First-principles data

Hf3ZrO8 in P-1, no. 2, P-1 site ordering, fraction of unlike pairs = 41% / GGA-PBEsol / density 9.181 g/cm³ / mean distance to the nearest neighbour 2.069 Å / lattice constant a 6.679 Å / lattice constant b 7.252 Å / lattice constant c 7.262 Å
CaF2 in Fm-3m, no. 225, biaxial ε_∥ = +2%, (001) plane / PET-OMat-S+D3(BJ) (machine-learned potential) / energy relative to the unstrained cell 5.959 meV/atom / mean in-plane stress, positive in tension 3.396 GPa
cubic perovskite YAlO3, at p = 15 GPa / GGA-PBE / volume 9.6 Å³/atom; vs expt.: YAlO3 (P63/mmc) at ambient pressure: volume = 12.34 Å³/atom (diffraction)
CePd2Si2 in I4/mmm, -0.8% biaxial strain in the (001) plane / PET-OMat-S (machine-learned potential) / energy relative to the unstrained cell 0.892 meV/atom / mean in-plane stress, positive in tension -1.042 GPa
CoIr2Si6 in I4/mmm, no. 139 / GGA-PBE / volume 14.7 Å³/atom
Ti2Si3C5 in P3m1, +1.6% uniaxial strain along [1-100] / MACE-MPA-0 (machine-learned potential) / energy relative to the unstrained cell 2.489 meV/atom / uniaxial stress, positive in tension 4.309 GPa
InGaSSe, two-dimensional structure, biaxial in-plane strain ε = +1% / r²SCAN / mean distance to the nearest neighbour 2.512 Å / height between the outermost atoms 4.958 Å / shortest distance from Ga to its first shell of neighbours 2.419 Å / longest distance from Ga to its first shell of neighbours 2.624 Å
Hf3Zr5N8 in P-6m2, no. 187, ε_[0001] = +0.75%, uniaxial / r²SCAN / density of states within about 0.4 eV of the Fermi level 0.253 states/eV per atom / energy relative to the unstrained cell 1.006 meV/atom / uniaxial stress, positive in tension 3.818 GPa
β-Si3N4 in P63/m, +1% biaxial strain in the (10-10) plane / HSE06@PBE / calculated band gap 5.58 eV; vs expt.: unstrained Si3N4 (amorphous): band gap = 5.0 eV (approximate value)
LiCrGe2O6 in C2/c, no. 15 / PBE+U / energy of formation -2.23 eV/atom
GdLaRu4Si4 in Cmmm, no. 65 / MACE-MPA-0 (machine-learned potential) / shear modulus (Hill average) 69.91 GPa / Young's modulus (Hill average) 176.9 GPa
W2Sn2Se3Te5 in P3m1, no. 156 / DFT-LDA (remark: doubtful: it includes the strain energy of another functional's geometry) / energy of formation -0.07 eV/atom
TiTaGe2 in P4/mmm, no. 123 / GGA-PBEsol / lowest optical phonon at the zone centre (negative if imaginary) 100.0 cm⁻¹
MoSi2-type Cr2Al, ε_[110] = +2%, uniaxial / LDA (VWN) / density of states within about 0.2 eV of the Fermi level 0.886 states/eV per atom / mean Fermi velocity 2.607 10⁵ m/s
Sn2Ge3SiN8 in C2/m, no. 12 / GGA-PBEsol / lattice constant a 10.30 Å / lattice constant b 5.999 Å / lattice constant c 5.956 Å / density 6.571 g/cm³ / mean distance to the nearest neighbour 1.946 Å / β of the conventional cell 125.1 °
TiSiO4 in I-4, no. 82 / GGA-PBE / volume 20.9 Å³/atom
Nb2AsP in Imm2, no. 44, ε_[100] = +1%, uniaxial / MACE-MPA-0 (machine-learned potential) / volume 16.6 Å³/atom
orthorhombic perovskite BaTiO3, ε_[010] = +3%, uniaxial / GGA-PBEsol / calculated smallest direct gap 2.825 eV; vs expt.: unstrained BaTiO3 (P4mm): smallest direct gap = 3.05 eV (298 K, optical absorption)
K4Cd2CS2 in P4/mmm, at 1.5 GPa / PET-OMAD-S (machine-learned potential) / volume 24.4 Å³/atom
cubic VC / DFT-LDA / energy of formation -0.52 eV/atom; vs expt.: formation enthalpy = -100.83 kJ/mol, or -0.52254 eV/atom (298 K)
ZrNi4Sn in F-43m, no. 216 / GGA-PBEsol / energy of formation -0.43 eV/atom
LiAg2Al in Fm-3m, no. 225 / r²SCAN / volume 15.6 Å³/atom; vs expt.: volume = 15.74 Å³/atom (diffraction)
wurtzite InAs in P63mc / r²SCAN (remark: without LO-TO splitting) / top optical phonon 213 cm-1; vs expt.: InAs (P63mc): highest zone-centre phonon = 217.2 cm⁻¹ (nanostructure, 78 K, Raman scattering)
Ge3Si7 in Imm2, no. 44, biaxial ε_∥ = -0.8%, (001) plane / GGA-PBEsol / energy relative to the unstrained cell 1.335 meV/atom / mean in-plane stress, positive in tension -1.300 GPa
NaLiBa6N2 in P-6m2, no. 187, biaxial ε_∥ = +2%, (0001) plane / GGA-PBEsol / strain normal to the (0001) plane -0.157 %
RuCu3Al8 in C222, +1% biaxial strain in the (010) plane / DFT-LDA / longest distance from Ru to its first shell of neighbours 2.533 Å / strain normal to the (010) plane -1.004 %
FePS3 in C2/m, no. 12 / DFT-LDA / largest spin moment on one atom 3.309 μB; vs expt.: ordered moment = 4.52 μB (monoclinic layered, single crystal, for Fe, 2 K, single-crystal neutron diffraction)
Nb2O5 in Pmmn, no. 59 / GGA-PBEsol (remark: doubtful: it includes the strain energy of another functional's geometry) / energy of formation -2.72 eV/atom; vs expt.: Nb2O5 (phase not stated): formation enthalpy = -1940 kJ/mol (298 K)
KLaTi2O6 in Pmm2 / HSE / calculated smallest direct gap 3.527 eV
Pt3LiPd in Cm, no. 8 / GGA-PBEsol / density 16.14 g/cm³ / mean distance to the nearest neighbour 2.676 Å
CdO in Fm-3m, no. 225 / r²SCAN+D3(BJ) / energy of formation -1.27 eV/atom; vs expt.: formation enthalpy = -258.2 kJ/mol (monteponite)
SnGeSSe in R3m, no. 160 / r²SCAN (remark: doubtful) / hole mass (harmonic mean over directions) 0.334 m_e